First-principles data

1. Zr6C (space group P-31m, #162): DFT-r2SCAN volume 21.3 Å³/atom
2. MoNi (space group P21/m): EAM (force field) volume 13.9 Å³/atom
3. WMoS4 (space group P-6m2, #187), -3% uniaxial strain along [11-20]: BEEF-vdW volume 19.1 Å³/atom
4. BaMg3C4N8 (space group R-3m, #166): DFT-HSE06 volume 13.0 Å³/atom
5. YInSe2S (space group Cc): DFT-r2SCAN volume 26.4 Å³/atom
6. TaNb3Pt (space group Cm, #8): PET-OMat-S (machine-learned potential) volume 17.7 Å³/atom
7. CsHHfF6 (space group P1, #1): DFT-HSE06 volume 20.4 Å³/atom
8. SrGa2Te4 (space group Cccm, #66): DFT-PBEsol volume 31.9 Å³/atom [expt.: volume 32.54 Å³/atom (diffraction)]